Calculated properties

compound, system, method, mean atomic volume [Å³ per atom], experiment
tetragonal PbBi2Nb2O9, at 8 GPa, PET-OMAD-S+D3(BJ) (machine-learned potential), 12.3, PbBi2Nb2O9 (I4/mmm) at ambient pressure: volume = 13.78 Å³/atom (diffraction)